DFT results

* In4Se3 (Pnnm): HSE06 calculated E$_{g}$ (direct) 0.69 eV, calculated band gap with SOC 0.68 eV; vs measured: band gap = 0.65 eV, band gap = 0.62 eV (optical measurement)
* CsCl-type LaZn (110) (#221): the study of adsorption in HSE06+D4 (starting from r2SCAN's structures) E$_{ads}$ of COOH (HSE06+D4) -1.92 eV, HSE06-D4 relative adsorption energy ΔΔE_ads(COOH − HCOO) 1.44 eV, E$_{ads}$ of HCOO (HSE06+D4) -3.36 eV
* cubic Cu15 Ge4 (#220): PBEsol volume 12.2 Å³/atom
* orthorhombic Cu4 Ge4 Zr3 (#71): r²SCAN enthalpy of formation -0.52 eV atom⁻¹
* orthorhombic Ba2 O5 Y2 (#55): r²SCAN enthalpy of formation -3.35 eV atom⁻¹
* tri-alpha-PbO2-type ZnTa$_{2}$O$_{6}$: HSE06 calculated E$_{g}$ (direct) 5.57 eV; vs measured: band gap = 4.36 eV
* Y5Tl2Bi2 (Cmce): r2SCAN+rVV10 (remark: the magnetic order is undecided) largest local moment 0.13 μB, saturation magnetisation μ_0M_s 0.04 T, absolute value of the spin polarization at E$_{F}$ 78 %
* CrTi7O8(SO4)8 (P1): r²SCAN (remark: the magnetic order is undecided) magnetization M 0.04 μ_B/atom
* KWSbO6 (Ima2): r2SCAN+rVV10 density 5.39 g/cm^3, E$_{hull}$ (compound itself excluded from the hull) -16 meV per atom, cohesive energy per atom 5.32 eV atom⁻¹; vs measured: KWSbO6 (pyrochlore-related, Fd-3m): density = 5.4886 g/cm³ (powder, calculated from X-ray cell)
* CuAu-type NiPt (100): r²SCAN electron work function 4.74 eV
* tetragonal P2 S8 Zn3 (#118): HSE06 calculated E$_{g}$ (direct) 3.40 eV; vs measured: band gap = 3.12 eV (optical)
* (NH4)7SbH4(TeBr6)4 (P-43m): HSE06+D3 magnetization M 0.00 μ_B/atom
* monoclinic Os1 Pt3 Si4 (#6): r²SCAN magnetization M 0.00 μ_B/atom
* monoclinic O4 Sc1 Y1 (#8): derived from HSE06, and from the study of self-trapping (r2SCAN, with the carrier's self-interaction removed), with any spin-orbit correction calculated band gap (including any spin-orbit correction) minus the self-trapped hole level depth 3.62 eV
* ErVO4 (I41/a): G0W0@r2SCAN (remark: 4f levels left out) calculated fundamental band gap from G₀W₀ 4.68 eV
* hexagonal Al3 Mg4 (#191): r²SCAN magnetization M 0.00 μ_B/atom
* SmPt3Cu2 (P6/mmm), neutral Cu vacancy: r²SCAN (remark: 4f moments left out) vacancy-induced change in total magnetic moment 0.00 μB
* monoclinic Ag2 Hg1 S2 Si1 Te2 (#5): an optimally tuned hybrid (PBE-based) tuned short-range Fock exchange fraction α 28.9 %, spread Ω of the Wannier function used in the optimal tuning 3.14 Å²
* tetragonal In4 Se1 (#87): HSE06 calculated energy gap 0.00 eV
* monoclinic Nb4 Pd1 Ru2 Te12 (40-3) (#12): r2SCAN+rVV10 electron work function 5.15 eV
* trigonal B18 Cd1 W5 (#156): r²SCAN volume 9.6 Å³/atom
* B2 FeRh (#221): r²SCAN K$_{0}$ 215 GPa
* ThGa2 (I41/amd), (112) surface: RPBE (remark: on (112), C next to Ga, O to Th) DFT-RPBE CO$_{2}$ dissociation barrier relative to the adsorbed molecule 0.94 eV, final-state energy E$_{FS}$ for CO$_{2}$ dissociation (adjacent fragments, RPBE) -0.94 eV, E$_{TS}$ for CO$_{2}$ dissociation in RPBE -0.32 eV
* tetragonal Ca1 P2 Si1 (#92), silicon-site iron: r2SCAN, against HSE06's band edges donor depth below E$_{c}$ 1.46 eV, acceptor ionization energy ΔE$_{A}$ from the valence band edge 0.91 eV, ionisation energy of the defect's deepest level with respect to the closer band edge 0.81 eV